Cu₃K₃S₇Th₂ in Cmcm; r2SCAN+rVV10; cell parameter a 4.035 Å; b-axis lattice constant 13.953 Å; lattice parameter c 24.599 Å
L21 Co₂GeMn, r2SCAN-optimized structure; RPA (remark: from ferromagnetic hcp Co and α-Mn); E_f -0.2 eV atom⁻¹ [measured: formation enthalpy = -126.4 kJ/mol (powder, 298 K, high-temperature direct synthesis calorimetry)]
rutile zinc(II) fluoride in P4₂/mnm, r2SCAN-optimized structure; r2SCAN with independent particles and HSE06's gap, at 589 nm; refractive index n 1.51; double refraction 0.0245 [measured: refractive index = 1.497 (rutile, single crystal)]
aurous iodide (AuI) in P4₂/ncm; rev-vdW-DF2; E_f 0.0 eV atom⁻¹ [measured: formation enthalpy = 0 eV/atom (powder, 298.15 K, evaluated thermochemical table)]
trirutile-type nickel tantalate; optB88-vdW; Ni spin moment 1.54 μ_B [measured: ordered moment = 1.6 μB (for Ni, 1.5 K, neutron powder diffraction)]
CoZr₂ in I4/mcm; DFT-PBEsol; cell parameter a 6.260 Å; lattice parameter c 5.402 Å [measured: a = 6.36, c = 5.514 Å (303 K, powder XRD)]
sursassite (Al₃H₃Mn₂O₁₄Si₃); r2SCAN+D4; Mn spin moment 4.23 μ_B
skutterudite rhodium triantimonide; rVV10; elastic constant C33 160 GPa; elastic constant C44 42.4 GPa; elastic constant C66 42.4 GPa
CdI2-type germanium(II) iodide, using the r2SCAN-rVV10 relaxed structure; G0W0 from PBE; calculated direct band gap 2.74 eV [measured: band gap = 2.59 eV (optical measurement)]
α-germanium(II) sulfide; PBE0; calculated electronic band gap 2.4 eV [measured: band gap = 1.8 eV (orthorhombic)]
orthorhombic praseodymium scandium oxide; HSEsol; atomic volume 13 Å³/atom [measured: volume = 13.01 Å³/atom (298 K, diffraction)]
rock-salt lead monotelluride in Fm3̄m; r2SCANh; calculated direct band gap 1.41 eV [measured: smallest direct gap = 0.32 eV (rocksalt, 300 K, direct)]
GdAl2 in Fd-3m; DFT (LDA); E_f -0.5 eV atom⁻¹
wurtzite GaN in P63mc, on the r2SCAN+D4 structure; DFT-r2SCAN; electronic contribution to the dielectric constant 5.38 [measured: electronic permittivity = 5.35]
olivine-type beryllium aluminium oxide; RPBE; compression modulus 202 GPa [measured: bulk modulus = 240 GPa (single crystal, aggregate average of measured single-crystal elastic constants)]
BaY2CuO5 in Pnma; revPBE+D3; electronic contribution to the dielectric constant 6.20
rock-salt NaCl in Fm3̄m; revTPSS; E_f -1.9 eV atom⁻¹ [measured: formation enthalpy = -411.15 kJ/mol (298.15 K)]
2H-zinc monosulfide; revTPSS; elastic constant C33 136 GPa; elastic constant C44 25.9 GPa; elastic constant C66 30.0 GPa [measured: C33 = 140 GPa (single crystal, ultrasonic), C44 = 28.6 GPa, C66 = 32.4 GPa]
strontianite (SrCO3) in Pnma; r2SCAN+D3; cell parameter a 5.944 Å; b-axis lattice constant 5.102 Å; lattice parameter c 8.404 Å [measured: a = 6.027, b = 5.107, c = 8.414 Å (diffraction, on the paper's own axes)]
Hf₅Sn₃ in P6₃/mcm; PBE+D3; E_f -0.4 eV atom⁻¹
spinel mercury chromium selenide; r2SCAN0; calculated electronic band gap 1.4 eV [measured: band gap = 0.84 eV (spinel, 300 K, optical measurements)]
terbium orthoferrite (TbFeO₃) in Pnma; DFT (LDA) (remark: 4f moments left out); net spin moment 0.2 μB/atom
magnesite (MgCO3) in R-3c; vdW-DF2; atomic volume 10 Å³/atom [measured: volume = 9.32 Å³/atom (diffraction)]
orthorhombic platinum monogermanide; r2SCAN+rVV10; cohesive energy (Ec) 5.57 eV atom⁻¹
Ba₃O₁₅Sr₂Ti₅ in C2/m; r2SCAN+D3; calculated electronic band gap 2.2 eV [measured: Ba0.6Sr0.4TiO3 (alloy, Pm-3m): optical gap = 3.1 eV (ceramic, UV-vis absorption)]
beta-gallium sesquiselenide; rev-vdW-DF2; cell parameter a 6.722 Å; b-axis lattice constant 11.747 Å; lattice parameter c 6.713 Å; ∠(a, c) 108.84 degrees [measured: a = 6.66 Å (diffraction structure determination, on the paper's own axes)]
orthorhombic osmium diboride; HSE06+D3; compression modulus 358 GPa [measured: bulk modulus = 365 GPa]
CsInTe₂ in C2/c; r2SCAN+rVV10; cell parameter a 12.387 Å; b-axis lattice constant 12.387 Å; lattice parameter c 18.161 Å; ∠(a, c) 99.83 degrees
neighborite (sodium magnesium trifluoride); PBE+D3; E_f -3.3 eV atom⁻¹ [measured: formation enthalpy = -1702 kJ/mol, or -3.527 eV/atom (powder, 298 K, precipitation calorimetry)]
3R-silver gallate; r2SCAN0; effective isotropic shear modulus μ 48.1 GPa; polycrystalline Young's modulus E 132 GPa; Poisson coefficient ν in the isotropic approximation 0.372; elastic constant C11 279 GPa; elastic constant C12 101 GPa; elastic constant C13 83.4 GPa
CuAl2-type iron digermanide; B3LYP; Fe spin moment 2.60 μ_B [measured: ordered moment = 1.2 μB (for Fe)]
cubic Laves phase GdIr₂; rVV10; Gd spin moment 6.98 μ_B